HSE06@PBE predicts that Al8Se7S in #6 has a calculated E_gap of 1.88 eV. PET-MAD-S 1.6 (machine-learned potential) predicts that Bi2PbCd in #115 (remark: doubtful: it relaxed to a cell whose proportions differ from the given one's by over 8%; without LO-TO splitting) has a top zone-centre optical mode of 113 cm-1. MACE-MPA-0 (machine-learned potential) predicts that GaSb (gallium antimonide) in #186 (at the lattice parameters of InSb) has an elastic modulus C44 of 18.50 GPa, a Voigt-Reuss-Hill Poisson ratio ν_VRH of 0.014, a polycrystalline longitudinal elastic wave velocity vl of 2.985 km/s, a transverse elastic wave velocity in the polycrystal of 2.096 km/s and a Debye temperature from elastic constants of 204.9 K. In the lab, unstrained GaSb (F-43m) shows a longitudinal speed of sound of 4.26 km/s (298 K), a transverse speed of sound of 2.52 km/s and a Debye temperature of 266 K. In the lab, unstrained GaSb (sphalerite, F-43m) shows a Poisson's ratio of 0.3. PBE+U predicts that Ga17Ag5Y4Eu2 in #12 has a cell volume per atom of 19.9 Å³ per atom. r2SCAN predicts that KMg7 in P-6m2 has a density of states within about 0.2 eV of the Fermi energy of 0.447 states/eV per atom. r2SCAN gives SiO2 (silica) in #9 a cell volume per atom of 15.1 Å³ per atom. In experiments on it, the volume is 14.74 Å³/atom (diffraction). LDA gives Ga2RhRu in #225 a cell volume per atom of 13.1 Å³ per atom. PBE gives Sc2InN3 in I4/mmm (remark: without LO-TO splitting) a top zone-centre optical mode of 559 cm-1. LDA predicts that SnSi4C5 in #160 ((10-10) in-plane biaxial strain of -1.2%) has a ΔE vs. the undeformed cell of 5.188 meV per atom and a mean in-plane stress σ∥ (positive = tensile) of -6.187 GPa. LAK predicts that InBTeF4 in #216 (at the lattice parameters of InBSeF4) has a calculated E_gap of 0.00 eV. LDA predicts that zincblende aluminum phosphide (ε_[001] = +1.5%, uniaxial) has a ΔE vs. the undeformed cell of 1.196 meV per atom and a uniaxial tensile stress (negative in compression) of 1.323 GPa. PBE gives ZrHf4N5 in #139 a density of states within about 0.2 eV of the Fermi energy of 0.308 states/eV per atom. r2SCAN predicts that CuAu-type copper indium diselenide has a formation energy per atom of -0.56 eV atom⁻¹. Experimentally, CuInSe2 (I-42d) has a formation enthalpy of -200 kJ/mol. HSE06@PBE gives AlPb2SbO6 in #123 a calculated Eg (direct) of 2.227 eV. PBE predicts that NiPtCoAl in #47 has a density of states within about 0.2 eV of the Fermi energy of 1.030 states/eV per atom, a mean Fermi velocity ⟨vF⟩ of 2.244 10⁵ m/s, a spin polarization near the Fermi level of -68.83 % and a largest on-site spin moment of 1.364 μ_B. PBEsol gives macedonite (lead titanate) ((110) in-plane biaxial strain of +1%) a ΔE vs. the undeformed cell of 1.251 meV per atom and a mean in-plane stress σ∥ (positive = tensile) of 1.895 GPa. PBEsol gives WFe7 in #229 a mass density of 10.41 g/cc, a mean NN distance of 2.460 Å, an a-axis length of 5.682 Å and a W-site bond length averaged over the 8 nearest neighbours of 2.460 Å. PBEsol gives NiSi (nickel monosilicide) in #194 (initial structure: NiAs type) a cell volume per atom of 12.5 Å³ per atom. In experiments on NiSi (Pnma), the volume is 12.10 Å³/atom (diffraction). RPBE gives GeBi2Te4 in I-4m2 (remark: doubtful: it includes the strain energy of another functional's geometry) a formation energy per atom of -0.01 eV atom⁻¹. Measurements on GeBi2Te4 (R-3m) find a formation enthalpy of -149.8 kJ/mol (298 K, EMF). r2SCAN gives MoTiN2 in #187 a cell volume per atom of 9.9 Å³ per atom. LDA predicts that Ga2AlP2As in #44 has a formation energy per atom of -0.43 eV atom⁻¹. r2SCAN predicts that HfGeSiO6 in P2 has a cell volume per atom of 17.9 Å³ per atom. r2SCAN predicts that NbCoAl2 in I-4m2 has a formation energy per atom of -0.18 eV atom⁻¹. LDA predicts that Hg2SeS in #115 (-3.6% equibiaxial strain in (100), other strain components zero) has a mean NN distance of 2.496 Å, a shortest bond length from Hg to its first coordination sphere of 2.472 Å and a longest Hg–X distance (X = first-shell neighbor) of 2.573 Å. PBE predicts that ScGaO3 in R32 (remark: doubtful: it includes the strain energy of another functional's geometry) has a formation energy per atom of -2.62 eV atom⁻¹. HSE06 predicts that a 2D slab of BiSbTe3 (remark: doubtful) has a calculated Eg (direct) of 1.475 eV. LDA+U predicts that ZrNiCe2O6 in #225 (remark: doubtful) has a cell volume per atom of 12.3 Å³ per atom. PBE0@PBE gives KLaHf2O6 in P4/mmm a calculated Eg (direct) of 6.160 eV. PBEsol gives AlGaN2 in #26 (ε_[010] = -2%, uniaxial) a calculated Eg (direct) of 2.972 eV. r2SCAN gives AlSc3N4 in #215 a minimum optical phonon frequency ω_min at the Γ point (imaginary modes negative) of 228.6 cm-1. PBEsol predicts that PbZnEr in #216 (remark: not the ground state) has a magnetic moment of 0.77 μB/atom. PET-OMat-S (machine-learned potential) predicts that CdZn2O3 in Cm (+2.25% uniaxial strain along [100]) has a ΔE vs. the undeformed cell of 1.913 meV per atom and a uniaxial tensile stress (negative in compression) of 2.061 GPa.